Simulation summary

Rb3KMn2F12 (rubidium potassium manganese fluoride) (P-4m2, No. 115); PBE+U; magnetization M 0.3 Bohr magnetons per atom
L12 Pd3Fe; PBE (remark: doubtful); magnetization M 1.1 Bohr magnetons per atom [observed: saturation moment per atom = 1.1 μB (Cu3Au type, polycrystal, atomically ordered, extrapolated to 0 K, magnetisation)]
SnVS3Se (P3m1, No. 156), under 6 GPa; PBE+D3(BJ); magnetization M 0.1 Bohr magnetons per atom
MoCr3O8 (molybdenum chromium oxide) (P2/m, No. 10), -1.6% strain applied along the [001] axis; PBEsol; magnetization M 0.6 Bohr magnetons per atom
MgNiCr4O8 (F-43m), +2.4% biaxial strain in the (111) plane; LDA; magnetization M 0.9 Bohr magnetons per atom
intermetallic Fe2Co2PtNi (Amm2, No. 38), +2.4% isotropic strain within the (010) plane; PBEsol; magnetization M 1.6 Bohr magnetons per atom
Co2Pt2PdNi (C2/m), +1% biaxial strain in the (001) plane, other dimensions held; PBE; magnetization M 0.9 Bohr magnetons per atom
intermetallic V3Rh2PtGa3 (P-62m, No. 189); PBE; magnetization M 0.0 Bohr magnetons per atom
intermetallic PdNi (P-6m2, No. 187), +0.75% isotropic strain within the (10-10) plane; PBE; magnetization M 0.6 Bohr magnetons per atom
FeGaO3 (R32), at 4 GPa; r2SCAN+rVV10; magnetization M 0.0 Bohr magnetons per atom [observed: FeGaO3 (orthorhombic Pc2_1n, Pna21) at ambient pressure: saturation moment per atom = 0.09 μB (ceramic, 5 K, vibrating sample magnetometry)]
intermetallic Fe2CoNi (P2/m, No. 10), -2.4% isotropic strain within the (100) plane; AM05; magnetization M 1.9 Bohr magnetons per atom
rhombohedral CrBr3, -0.5% isotropic strain within the (0001) plane; r2SCAN+rVV10; magnetization M 0.8 Bohr magnetons per atom [observed: unstrained CrBr3 (R-3): saturation moment per atom = 0.75 μB (extrapolated to 0 K)]
TiBiFe2O6 (R3), +0.8% uniaxial strain along [1-100]; PBEsol (remark: not the ground state); magnetization M 0.9 Bohr magnetons per atom
GdScSi4 (gadolinium scandium silicide) (I-4m2, No. 119), at the lattice parameters of GdYSi4; PBEsol; magnetization M 1.1 Bohr magnetons per atom
intermetallic FeRhPtAl (Pmmm, No. 47); PBE; magnetization M 0.9 Bohr magnetons per atom
CoZnTe2 (R3m); PBEsol; magnetization M 0.4 Bohr magnetons per atom
Li2LaNdO4 (I-4m2); PBEsol; magnetization M 0.4 Bohr magnetons per atom
FeCl3 (P63/mcm); LDA; magnetization M 0.2 Bohr magnetons per atom
CaCrB3O7 (Cmme, No. 67); PBE+U; magnetization M 0.2 Bohr magnetons per atom
intermetallic FePtPdNi (Pmmm, No. 47), -0.75% isotropic strain within the (010) plane; LAK; magnetization M 1.3 Bohr magnetons per atom
Cu2FeInF7 (Imma); PBE+U; magnetization M 0.0 Bohr magnetons per atom
Zr2Fe3Ge (P63/mmc), -2.4% biaxial strain in the (0001) plane; LDA; magnetization M 0.6 Bohr magnetons per atom
NiPS3 (C2/m), +3.6% uniaxial strain along [010]; LDA (remark: not the ground state); magnetization M 0.0 Bohr magnetons per atom
YCuMn3O8 (yttrium copper manganese oxide) (P3m1, No. 156); r2SCAN; magnetization M 0.7 Bohr magnetons per atom